Calculated properties

* Li₇TaO₆ (R3), applied [0001]–[112̄0] shear of +2.25%: HSE06 nearest-neighbor distance averaged over all atoms 1.913 Å, shortest Li nearest-neighbour distance 1.850 Å, maximum distance from Li to its first-shell neighbors 2.077 Å
* La₂Mn₃ZnGe₄ (P4̄m2): SevenNet-l3i5 (machine-learned potential) atomic volume 18.9 A^3/atom
* Cu₂ZnSnS₂Se₂ (P1), ordering with P1 symmetry, 50% of pairs unlike: PBEsol calculated bandgap energy 0.00 eV
* CuCl2, sheet: PBEsol D(E) averaged from about 0.2 eV below to about 0.2 eV above EF 0.945 states/eV per atom
* C₃H₃IO₂ (Cmce), pressure: 1.5 GPa: r²SCAN+rVV10 calculated bandgap energy 2.54 eV
* C₆H₃I₂NSe₃ (P1̄): r²SCAN+D3(BJ) crystallographic density Dx 3.529 g/cm3, nearest-neighbor distance averaged over all atoms 1.484 Å, a 7.254 Å, length of lattice vector b 8.120 Å, c-axis length 9.996 Å, d_avg (Se site to first-shell neighbours) 1.772 Å
* CaIr₂In₉ (P6/mmm): vdW-DF-cx D(E) averaged from about 0.4 eV below to about 0.4 eV above EF 0.324 states/eV per atom
* CoNi₃In₂ (Cm): HSE06 (remark: doubtful: it includes the strain energy of another functional's geometry) ΔEf -0.01 eV per atom
* Au₄Ag₄Si (I4/mmm): MACE-MPA-0 (machine-learned potential) (remark: doubtful: it relaxed to a cell whose proportions differ from the given one's by over 8%) ΔEf 0.02 eV per atom
* Gd₂Ti₂O₇ (C2/m): r²SCAN (remark: doubtful: it includes the strain energy of another functional's geometry) ΔEf -3.59 eV per atom [experiment: Gd2Ti2O7 (Fd-3m): formation enthalpy = -3823 kJ/mol (high-temperature oxide melt solution calorimetry)]
* SiP2O6F2 (P-3), +1.5% biaxial strain in the (0001) plane: rev-vdW-DF2 strain-induced change in total energy 1.751 meV/atom, avg. in-plane stress (+ = tension) 1.931 GPa
* AuAlO₂ (I4̄2d): N12 atomic volume 12.7 A^3/atom
* KTaO₃ (Cmmm): PBEsol me* 0.46 m₀ [experiment: KTaO3 (perovskite, Pm-3m): electron mass = 0.8 m_e (density-of-states, Seebeck coefficient)]
* C₆H₄ClNO₂ (P1), pressure: 2 GPa: HSE06+BSE binding energy of the first direct exciton 2.289 eV, photon energy of the first optically allowed exciton resonance 3.134 eV
* SrNiIn (Pnma): r²SCAN atomic volume 23.2 A^3/atom
* MnFeAu4Pd3 (P1): PBEsol D(E) averaged from about 0.4 eV below to about 0.4 eV above EF 0.570 states/eV per atom, spin polarization P close to the Fermi level -43.93 %, maximum local spin moment 3.945 μ_B
* InGaO₃ (P6₁), under uniaxial strain of -3% in the [0001] direction, other dimensions fixed: HSE06 nearest-neighbor distance averaged over all atoms 1.875 Å, shortest O nearest-neighbour distance 1.817 Å, maximum distance from O to its first-shell neighbors 1.882 Å
* C2H6Cd (P21/c): HSE06+D3 a 7.386 Å, length of lattice vector b 7.653 Å, crystallographic density Dx 2.421 g/cm3, nearest-neighbor distance averaged over all atoms 1.208 Å, β (conventional cell) 119.2 degrees
* CdGeCl4 (C2/m): r²SCAN+rVV10 G_VRH 10.46 GPa, VRH-averaged elastic modulus E 27.10 GPa, Poisson's ratio (Hill) 0.295
* Sc₃HfCd₄ (P4/mmm): MACE-MPA-0 (machine-learned potential) G_VRH 30.82 GPa, VRH-averaged elastic modulus E 80.93 GPa, C11 85.59 GPa, C12 66.81 GPa, C13 64.80 GPa, C33 85.45 GPa
* Au2ScAsSe4 (I-4): PET-OMat-S (machine-learned potential) (remark: without LO-TO splitting) highest-frequency Γ mode without LO–TO splitting 248 cm-1
* ZnN₆ (C2): r²SCAN atomic volume 13.9 A^3/atom
* C₆Cl₄S₄ (P2₁/c), uniaxial [001] strain of -1.2%: r²SCAN+D3(BJ) atomic volume 19.9 A^3/atom
* AgF, two-dimensional crystal, ε_biax = -1% in plane: SevenNet-l3i5 (machine-learned potential) strain-induced change in total energy 1.778 meV/atom, mean in-plane stress (σxx + σyy)/2 (negative in compression) -0.990 N/m
* Cd₂Hg₃S₂Te₃ (Imm2), pressure: 6 GPa: PBEsol atomic volume 22.6 A^3/atom
* PbAs (C2/m): LDA D(E) averaged from about 0.4 eV below to about 0.4 eV above EF 0.242 states/eV per atom
* Mg2SnSe4 (Cmc21): MACE-MPA-0 (machine-learned potential) ΔEf -0.79 eV per atom
* Ag₂CdGeSe₃Te (Cm), uniaxial [100] strain of +0.5%: HSE06 a 8.624 Å, length of lattice vector b 8.419 Å, c-axis length 7.490 Å, crystallographic density Dx 5.667 g/cm3, nearest-neighbor distance averaged over all atoms 2.516 Å, shortest Ag nearest-neighbour distance 2.652 Å
* CuCoGe (P6̄2m): PET-OMat-S (machine-learned potential) (remark: without LO-TO splitting) highest-frequency Γ mode without LO–TO splitting 285 cm-1
* URh₂Si₂ (I4/mmm), ε_biax = +3.6% in the (110) plane, all other strains zero: PBEsol nearest-neighbor distance averaged over all atoms 2.557 Å, shortest Si nearest-neighbour distance 2.431 Å, maximum distance from Si to its first-shell neighbors 2.474 Å
* Mg₂LaZnAs₃ (P6₃/mmc): PBEsol atomic volume 24.2 A^3/atom
* C₂H₆Mg (P2₁/c): rVV10 me* 0.50 m₀